When ordered InAs0.25Sb0.75 (Amm2) is calculated with PBE+D3(BJ), the computed band gap is 0.00 eV.

We ran r²SCAN on Ga (Cmce) (-0.8% uniaxial strain along [010]) and found that its computed band gap is 0.00 eV. Experiment gives unstrained Ga (Cmce) a band gap of 0 eV (a metal, no gap).

When ordered Ga0.5Al0.5N (Cm) (Cm ordered phase, 44% dissimilar pairs) is calculated with PBEsol+D3(BJ), the computed band gap is 2.96 eV.

When NaAlS2 (I41/amd) is calculated with HSE06@PBE, the computed band gap is 3.08 eV.

We ran GGA-PBE on a sheet of AlGaP2S6 and found that its computed band gap is 1.46 eV.

When H2ZrTeO6 (R-3) (at 16 GPa) is calculated with HSE06@PBE, the computed band gap is 5.04 eV.

We ran GGA-PBEsol on ordered Sn0.2Si0.8C (P3m1) and found that its computed band gap is 0.63 eV.

We ran HSE on a sheet of GaAlO3 and found that its computed band gap is 3.12 eV.

When Na3SbS4 (I-43m) (+6.75% shear, axes [001] and [110]) is calculated with vdW-DF-cx, the computed band gap is 1.81 eV.

When NbW3 (P4/mmm) is calculated with BLYP, the computed band gap is 0.00 eV.

When Ta3TiC4 (Pmmm) (-1.5% uniaxial strain along [010]) is calculated with PW91, the computed band gap is 0.00 eV.

When AlGa4InN6 (Cm) ([100] axis strained uniaxially by +2%) is calculated with PW91, the computed band gap is 1.66 eV.

We ran PBE+D3(BJ) on antifluorite Rb2Se (Fm-3m) (+2.4% biaxial strain in the (110) plane, other dimensions held) and found that its computed band gap is 1.84 eV.

When t-HfO2 ([100] axis strained uniaxially by -0.8%) is calculated with GGA-PBEsol, the computed band gap is 4.55 eV. Measurements on unstrained HfO2 (monoclinic, P21/c) find a band gap of 5.8 eV.

When NbZrV2Si4 (Pmm2) (at 12 GPa) is calculated with SCAN, the computed band gap is 0.00 eV.

When Ca3AsCl3 (Pm-3m) is calculated with PBE+D3, the computed band gap is 1.76 eV.